Simulation summary

compound; space group; system; experiment; functional; remark; result
(110)-oriented BaPbAlSbO6 surface; No. 216; -; -; r2SCAN; may be polar; surface energy 2.14 J/m²
ScHf3C3N; No. 221; -; -; r2SCAN; -; incompressibility 236 GPa
Li2Sr3CaY2Mg10N12; P3m1; -; -; r2SCAN; -; cell volume per atom 13.4 Å³ per atom
(101)-oriented TiV2Tc2 surface; No. 139; -; -; r2SCAN; -; surface energy 3.18 J/m²
Mg9Zn10SnTe20; I-4; -; -; r2SCAN; -; heat of formation -0.74 eV per atom
MgNiMn2O6; No. 148; -; -; r2SCAN+U; -; incompressibility 193 GPa
TaMoC; No. 164; dilute Cu impurity; -; r2SCAN; -; "dissolution energy of copper 2.09 eV; Cu solution enthalpy at saturation 2.09 eV; Cu impurity relaxation volume Ω_rel -1.3 Å^3; solution enthalpy difference (at saturation minus from the element) 0.00 eV"
Na3Cu3P2; No. 166; -; -; DD-r2SCANH with spin-orbit coupling; -; DD-r²SCANH Eg(min. direct) − Eg(fundamental) 0.24 eV
CaTi8O6; P2/m; (11-3) surface; -; r2SCAN; -; surface energy 1.28 J/m²
(113)-oriented ordered Ga0.5Al0.5Sb surface; No. 115; -; -; r2SCAN+rVV10; -; surface energy 0.82 J/m²
(10-13)-oriented SrBeSi surface; No. 194; -; -; r2SCAN; -; surface energy 1.07 J/m²
(102)-oriented NaMgZnAlTe4 surface; No. 82; -; -; r2SCAN; may be polar; surface energy 0.40 J/m²
(10-11)-oriented Pd3Te2 surface; No. 155; -; -; r2SCAN; -; adsorption energy of intact CH4 (r²SCAN) -0.08 eV
Mg4Al11O20; No. 166; -; -; r2SCAN; -; heat of formation -3.18 eV per atom
NaOH; No. 11; -; -; r2SCAN+rVV10; -; calculated electronic band gap 4.23 eV
CsTa13GaBi4; No. 99; -; -; r2SCAN; -; incompressibility 58 GPa
EuThSe2; No. 166; -; -; r2SCAN; -; "maximum local moment m_max 6.81 μ_B; μ0M 0.75 T; absolute value of the spin polarization at EF 13 %"
BaUPt2; No. 59; -; -; r2SCAN; -; "shear modulus of elasticity 21 GPa; modulus of elasticity in tension 54 GPa"
zinc blende MnSe; -; -; MnSe (F-43m): band gap 3.4 eV (film); HSE06; -; calculated electronic band gap 3.30 eV
Hf2Ru; No. 164; -; -; PBEsol; -; "ρ_calc 14.23 g/cm³; E_compound − E_competing phases 190 meV atom⁻¹; density of states at the Fermi energy 1.32 per eV per atom"
CaMg3CdTe5; No. 4; -; -; r2SCAN+rVV10; -; incompressibility 36 GPa
GdTiTaO6; No. 30; -; -; r2SCAN; -; heat of formation -3.45 eV per atom
BiTiRuO6; No. 149; -; -; r2SCAN+rVV10; -; "splitting between the lowest and next conduction bands at the conduction band minimum 0.23 eV; smallest separation ΔE_min to the next band for near-edge hole states 0.53 eV; minimum eigenvalue of the hole effective-mass tensor 0.61 m_e; highest hole effective mass in any crystal direction 0.62 m_e; absolute VBM offset between spin channels 0.00 eV; energy separation to the next band at the valence band maximum 0.65 eV"
BaLa3Sb2Te2; P4/mmm; -; -; r2SCAN+rVV10; -; heat of formation -1.71 eV per atom
(001)-oriented BaPd2Si2 surface; No. 123; -; -; r2SCAN; -; surface energy 0.86 J/m²
Zr3O5Cl2; No. 12; -; -; r2SCAN; -; "shear modulus of elasticity 27 GPa; modulus of elasticity in tension 67 GPa"
Ba3SiO5; No. 140; -; -; r2SCAN; -; "stabilisation energy of the self-trapped hole relative to the delocalised hole 0.51 eV; single-particle level of the hole polaron measured from the VBM 1.25 eV"
LiCuF6; No. 148; -; -; r2SCAN+rVV10; -; heat of formation -1.58 eV per atom
ordered InSb0.25As0.75; No. 31; -; -; r2SCAN+rVV10; -; magnetic moment 0.00 μB/atom
Ca2Y3Ge3; No. 193; -; -; r2SCAN; -; "shear modulus of elasticity 47 GPa; modulus of elasticity in tension 112 GPa"
Os2ZrSi; Fm-3m; (100) surface; -; r2SCAN; may be polar; surface energy 2.37 J/m²
(001)-oriented TiRu4Ga5 surface; No. 129; -; -; RPBE; -; "hydrogen adsorption energy calculated with the RPBE functional -0.21 eV; adsorption energy of CO calculated with the RPBE functional -0.34 eV; difference in adsorption energy (H minus CO) calculated with the RPBE functional 0.13 eV"